Computed values

compound, space group, system, expt., method, remark, result
CsPbBr3, P4/mbm, -, "CsPbBr3 (Pnma): volume = 39.66 Å³/atom (293 K, diffraction)", r²SCAN+rVV10, -, V/N 39.5 Å³ per atom
Ga1 La1 Ru1, P4/nmm, -, -, r2SCAN, -, formation energy per atom -0.60 eV per atom
TmScPt, I4/mmm, -, -, r2SCAN, -, ρ_calc 10.22 g/cc; Fermi-level density of states 1.184 per eV per atom
"beryllium-doped BAs with a dopant concentration of 10^19.78 cm⁻³, annealed at 700 °C after growth at 900 °C, an anion share of 0.5 and a hydrogen partial pressure of 10^−1 bar", -, -, -, "HSE (25% exact exchange, 33% in cubic BN) defect energies in mass action", "in holes, at the solubility limit", log10 of the doping limit in cm⁻³ 19.02
zabuyelite (Li2CO3), C2/c, -, -, r2SCAN, -, ⟨γ⟩_Wulff 0.41 J/m2; percentage of total facet area from the dominant form in the equilibrium morphology 45 %; flatness of the Wulff construction 1.98; Wulff shape elongation 1.26; ECS sphericity 0.78; energy of formation of a 5 nm nanocrystal -1.986 eV per atom
Cd1 Li1 O4 P1, I-4, -, Cd1 Li1 O4 P1 (Pna21): volume = 11.54 Å³/atom (diffraction), r²SCAN+rVV10, -, V/N 11.3 Å³ per atom
Ga2 Pd6 Pr3, Fmm2, -, -, r2SCAN, -, formation energy per atom -0.81 eV per atom
Au1 Mg2, Pnma, (201)-oriented surface, -, r2SCAN, -, vacuum work function 3.69 eV